Simulation summary

We ran MACE-MPA-0 (machine-learned potential) on Hf4Cr2BN (P-3m1) and found that its single-crystal elastic constant C44 is 35.74 GPa, its Poisson's ratio νH in the Hill approximation is 0.313, its aggregate compressional wave velocity VP is 3.727 km s⁻¹, its speed of sound (shear waves, polycrystal) is 1.944 km s⁻¹ and its Debye characteristic temperature from elastic data is 257.9 K.
We ran PET-OMat-S (machine-learned potential) on InBAlAs3 (Cm) and found that its atomic volume is 21.6 Å^3/atom.
We ran PW91 on Co5Pd3 (P-6m2) and found that its net spin moment is 1.20 μB per atom.
We ran HSE06 hybrid DFT on an ultrathin sheet of AsNbS4 (remark: doubtful: this k-mesh is coarse for a metal) and found that its WF is 5.87 eV.
In the lab, Cu (Fm-3m) shows a shear modulus of 46 GPa (298 K, annealed), a Young's modulus of 123 GPa (approximate value), a C11 of 168.4 GPa (cubic, single crystal, 298 K), a C12 of 123 GPa (fcc, single crystal, 298 K), a C44 of 75.4 GPa (cubic, single crystal, 298 K) and a Poisson's ratio of 0.36 (commercially pure). We ran DFT-LDA on Cu (remark: doubtful) and found that its isotropic shear modulus μ (Hill approximation) is 65.04 GPa, its Hill-averaged Young's modulus is 175.8 GPa, its single-crystal elastic constant C11 is 242.6 GPa, its single-crystal elastic constant C12 is 175.6 GPa, its single-crystal elastic constant C44 is 101.2 GPa and its Poisson's ratio νH in the Hill approximation is 0.352.
We ran r2SCAN meta-GGA on Ta2MoSi6 (C222) and found that its computed VBM–CBM gap is 0.00 eV.
We ran GGA-PBE on SnHfO4 (P-42_1m) and found that its computed VBM–CBM gap is 2.37 eV.
We ran rev-vdW-DF2 on VSi3C4 (P3m1) and found that its ΔHf is -0.10 eV/atom.
When an ultrathin sheet of SnSSe (with the lattice vectors of TiSSe) is calculated with GGA-PBEsol (remark: doubtful: the gap is so narrow that the bands may be crossed or inverted), the computed VBM–CBM gap is 0.11 eV.
We ran GGA-PBE on a sheet of InGaSSe (-0.5% biaxial strain in its plane) and found that its electron band mass is 0.21 m_0.
Experiment gives IrSb3 (Im-3) a bulk modulus of 105 GPa (skutterudite, powder, 298 K, Birch fit below 10 GPa, B0' fixed at 6, high-pressure XRD). When IrSb3 (Im-3) is calculated with PET-OMat-S (machine-learned potential), the compression modulus is 98 GPa.
We ran GGA-PBE on TiSi (Cmmm) (input structure: Amm2 (No. 38)) (remark: doubtful: it includes the strain energy of another functional's geometry) and found that its energy per atom referenced to the Cmmm structure is -0.55 meV/atom.
When SrGa2In2 (Imm2) (-2.4% biaxial strain in (010), no Poisson relaxation) is calculated with PBE+D3(BJ), the mean density of states in a window of roughly ±0.2 eV centred on EF is 0.296 states/eV per atom.
When Cs2PdI2F4 (C2/m) (+2.4% biaxial strain parallel to (010)) is calculated with GGA-PBE, the a-axis length is 11.14 Å, the cell parameter along the b axis is 7.352 Å, the c-axis lattice parameter is 9.031 Å, the density ρ is 3.892 g/cm3, the average nearest-neighbor distance is 2.404 Å and the shortest center-to-vertex distance in the I coordination polyhedron is 2.869 Å.
We ran r2SCAN meta-GGA on Ba2OCl2 (Ibam) and found that its frequency of the lowest Γ-point optical mode (negative values denote imaginary frequencies) is 67.84 1/cm.
We ran GGA-PBE on Sc2O2S (P63/mmc) (+1.5% uniaxial strain along [1-100]) and found that its harmonic mean of the directional hole effective masses is 0.816 m_0.
When In4GaAlSb6 (P3m1) is calculated with r2SCAN meta-GGA, the ΔHf is -0.22 eV/atom.
When GaVCGe (P3m1) is calculated with vdW-DF-cx, the mean density of states in a window of roughly ±0.2 eV centred on EF is 0.639 states/eV per atom, the ⟨vF⟩ is 2.809 10⁵ m/s, the spin polarisation of the electronic states near the Fermi level is 32.72 % and the largest local magnetic moment (spin contribution) is 0.468 μ_B.
When W3MoGeSi7 (I4mm) is calculated with GGA-PBE, the mean density of states in a window of roughly ±0.4 eV centred on EF is 0.152 states/eV per atom.
When ScAlN2O8 (C2) is calculated with GGA-PBE, the mean bond length between the Sc site and its 4 nearest neighbours is 2.105 Å.
We ran GGA-PBE on ZrSi3C2Ge2 (P3m1) and found that its atomic volume is 15.3 Å^3/atom.
We ran GLLB-SC on an ultrathin sheet of ordered MoSe0.5S1.5 (under an in-plane biaxial strain of +1.6%) and found that its electron band mass is 0.42 m_0.
As measured, unstrained Fe5Si3 (P63/mcm) has a volume of 11.58 Å³/atom (diffraction). When Fe5Si3 (P63/mcm) (-2.4% biaxial strain in the (0001) plane) is calculated with GGA-PBEsol, the atomic volume is 10.6 Å^3/atom.
When tetragonal BaTiO3 (P4mm) (+1% strain along the [100] axis, no transverse cell relaxation) is calculated with GLLB-SC (remark: doubtful), the harmonic mean of the directional hole effective masses is 1.382 m_0.
When GeSi7 (Amm2) is calculated with GFN1-xTB (tight binding), the atomic volume is 22.3 Å^3/atom.
When ordered Cd0.5Mg0.5S (P3m1) is calculated with GGA-PBE, the compression modulus is 54 GPa.
We ran GGA-PBEsol on VTa (Cmmm) (remark: without LO-TO splitting) and found that its highest optical phonon frequency at Γ is 220 1/cm.
We ran r2SCAN meta-GGA on Ca2SO (P4/mmm) and found that its electron band mass is 0.42 m_0.
When ordered AlAs0.5Sb0.5 (P3m1) is calculated with LDA+SOC, the atomic volume is 25.3 Å^3/atom.
When MnCoPtNi (Pmmm) is calculated with GGA-PBEsol, the largest Pt–ligand distance in the first coordination shell is 2.573 Å.
When an ultrathin sheet of CrSiTe3 (under an in-plane biaxial strain of +3%) is calculated with DFT-LDA, the computed VBM–CBM gap is 0.78 eV.
When ilmenite-type MnSnO3 (R-3) (under uniaxial strain of +0.75% in the [1-100] direction) is calculated with rigid-ion Morse (force field), the energy relative to the unstrained structure is 0.432 meV/atom and the uniaxial stress (+ tensile, − compressive) is 1.516 GPa.